DFT results

At the DFT-HSE06 level, trigonal Al2GeTe [P-3m1] shows a calculated least direct gap of 1.74 eV. At the DFT-HSE06 level, Li2CoO2 [P-3m1] shows a calculated least direct gap of 4.51 eV. At the DFT-HSE06 level, monoclinic K2LiNbO4 [P21/c] shows a calculated least direct gap of 5.70 eV, a density of 2.79 g/cm³ and an energy above competing phases of 13 meV/atom. At the DFT-HSE06 level, BiInS2 [P21/m] shows a calculated least direct gap of 0.22 eV and a calculated band gap with spin-orbit coupling of 0.00 eV. At the DFT-HSE06 level, SrAu2SnS4 [I222] shows a calculated least direct gap of 2.65 eV, a calculated band gap with spin-orbit coupling of 2.05 eV, a density of 5.66 g/cm³ and an energy above competing phases of 39 meV/atom. According to DFT-HSE06, β-NaFeO2-type MgSiN2 has a calculated least direct gap of 6.02 eV. Experimentally, MgSiN2 (Pna21) has a smallest direct gap of 6.35 eV (film, optical transmittance). According to DFT-HSE06, orthorhombic In4SnTe7 [Pmn21] has a calculated least direct gap of 1.53 eV. According to DFT-HSE06, CaAlO(BO3) [Ccc2] has a calculated least direct gap of 6.55 eV, a density of 2.59 g/cm³ and an energy above competing phases of -6 meV/atom. According to DFT-HSE06, In2Ga3P3Te3 [Cm] has a calculated least direct gap of 1.40 eV, a calculated band gap with spin-orbit coupling of 1.28 eV, a density of 5.09 g/cm³ and an energy above competing phases of 110 meV/atom. According to DFT-HSE06, Nd2MgTiO6 [P21/c] (remark: 4f levels left out) has a calculated least direct gap of 5.11 eV. At the DFT-HSE06 level, CaInIO6 [P-31c] shows a calculated least direct gap of 4.38 eV and a calculated band gap with spin-orbit coupling of 4.29 eV. According to DFT-HSE06, kyawthuite (BiSbO4) has a calculated least direct gap of 4.41 eV and a calculated band gap with spin-orbit coupling of 4.10 eV. At the DFT-HSE06 level, Ca5P8 [C2/m] shows a calculated least direct gap of 1.92 eV, a density of 2.54 g/cm³ and an energy above competing phases of -37 meV/atom. According to DFT-HSE06, rhombohedral NiVF6 [R-3] has a calculated least direct gap of 3.37 eV. At the DFT-HSE06 level, Y5Si3N9 [Cmce] shows a calculated least direct gap of 3.04 eV and a calculated band gap with spin-orbit coupling of 3.02 eV. At the DFT-r2SCAN level, monoclinic CsAg2BiS3 [P21/c] shows a calculated least direct gap of 1.43 eV. According to DFT-r2SCAN, orthorhombic NaTiO(BO3) [Pnma] has a calculated least direct gap of 2.80 eV. According to DFT-HSE06, Ba2SmInSe5 [Cmc21] (remark: 4f levels left out) has a calculated least direct gap of 1.97 eV and a calculated band gap with spin-orbit coupling of 1.87 eV. According to DFT-HSE06, monoclinic Bi3AsTe6 [Pm] has a calculated least direct gap of 0.95 eV and a calculated band gap with spin-orbit coupling of 0.17 eV. At the HSE06+D3 level, rhombohedral SrPb3S4 [R-3m] shows a calculated least direct gap of 1.33 eV, a density of 6.77 g/cm³ and an energy above competing phases of 17 meV/atom. At the DFT-HSE06 level, alpha-HfW2O8 shows a calculated least direct gap of 5.54 eV. At the DFT-HSE06 level, orthorhombic Ca2BiVO6 [Cmc21] shows a calculated least direct gap of 4.37 eV, a density of 4.86 g/cm³ and an energy above competing phases of -38 meV/atom. At the DFT-HSE06 level, zinc blende AlP [F-43m] shows a calculated least direct gap of 4.20 eV. In the lab, AlP (F-43m) shows a smallest direct gap of 3.6 eV (298 K). At the DFT-HSE06 level, monoclinic BaZn(SeO3)2 [P21/c] shows a calculated least direct gap of 5.20 eV and a calculated band gap with spin-orbit coupling of 5.12 eV. Measurements on BaZn(SeO3)2 (phase not stated) find an optical gap of 3.8 eV (monoclinic). At the DFT-HSE06 level, AlSiSe3 [P-31m] shows a calculated least direct gap of 3.00 eV and a calculated band gap with spin-orbit coupling of 2.60 eV. At the DFT-HSE06 level, orthorhombic BaC2O2N4·3H2O [Pnma] shows a calculated least direct gap of 5.96 eV. According to DFT-HSE06, tetragonal BeAu2SiSe4 [I-4] has a calculated least direct gap of 1.36 eV. According to r²SCAN0, monoclinic CuTaO3 [C2/m] has a calculated least direct gap of 3.99 eV, a density of 7.10 g/cm³ and an energy above competing phases of 44 meV/atom. In experiments on CuTaO3 (R-3c), the band gap is 2.23 eV (powder, diffuse reflectance). At the HSE06+D3 level, rhombohedral SeF6 [R-3] shows a calculated least direct gap of 7.53 eV, a density of 3.12 g/cm³ and an energy above competing phases of -452 meV/atom. At the DFT-HSE06 level, monoclinic Cu2GeS3 [Cc] shows a calculated least direct gap of 1.18 eV and a calculated band gap with spin-orbit coupling of 1.18 eV. Experimentally, it has a band gap of 1.59 eV (exciton photoluminescence). At the DFT-HSE06 level, BeCdGe2Sb4 [I-4] shows a calculated least direct gap of 0.58 eV and a calculated band gap with spin-orbit coupling of 0.22 eV. According to DFT-HSE06, Mg2GeO4 [Fd-3m] has a calculated least direct gap of 5.19 eV and a calculated band gap with spin-orbit coupling of 5.18 eV. As measured, Mg2GeO4 (spinel, Fd-3m) has an optical gap of 5.1 eV (film, spectroscopic ellipsometry).